PBE+D3(BJ) predicts that NbSSe in P-3m1 (remark: doubtful) has a D(E) averaged from about 0.4 eV below to about 0.4 eV above EF of 0.693 states/eV per atom.

DFT-PBEsol predicts that ordered Sc₀.₅In₀.₅N in R3̄m (under biaxial strain of +1% in the (0001) plane) has an atomic volume of 12.1 Å³/atom.

DFT-HSE06 predicts that gallium antimonide has a computed band gap of 0.29 eV. Measurements on GaSb (F-43m) find a band gap of 0.67 eV (298 K).

DFT-PBE gives Ru₄NbMoTi₂ in Pmmm (under biaxial strain of -2.4% in the (100) plane) a distance from Nb to its farthest first-shell neighbor of 3.174 Å and a strain along the (100) plane normal of 2.451 %.

DFT-PBEsol predicts that Fe₃MnY₄Si₄ in P4̄m2 (using the La₄MnFe₃Si₄ cell parameters) has a magnetic moment per atom of 0.18 Bohr magnetons per atom.

DFT-PBEsol gives spinel zirconium(IV) nitride a K0 of 217 GPa. Experiment gives Zr3N4 (I-43d) a bulk modulus of 217 GPa (give or take 20, corrected for porosity, by picosecond laser ultrasonics, on a porous, oxygen-bearing polycrystal).

LDA+SOC gives Ba₂SbI in P4/mmm ((001) in-plane biaxial strain of +2.4%, no out-of-plane cell relaxation) (remark: doubtful) a D(E) averaged from about 0.2 eV below to about 0.2 eV above EF of 0.164 states/eV per atom.

PBE+U predicts that BaZn3Mn4O12 in Im-3 has an atomic volume of 10.6 Å³/atom.

PET-OMat-S (machine-learned potential) predicts that MoZrN2 in P4/mmm has an atomic volume of 11.1 Å³/atom.

PET-MAD-S 1.6 (machine-learned potential) gives Pd₃Pb₂As in R3̄m an E_form of -0.26 eV atom⁻¹.

DFT-r2SCAN predicts that TaVO5 in Pm (remark: doubtful: it includes the strain energy of another functional's geometry) has an E_form of -2.71 eV atom⁻¹.

DFT-PBEsol predicts that Cd₃Ni₄Ge₃ in P2/m has a D(E) averaged from about 0.2 eV below to about 0.2 eV above EF of 0.353 states/eV per atom, a Hill-averaged shear modulus GH of 55.81 GPa and an E_Hill of 147.2 GPa.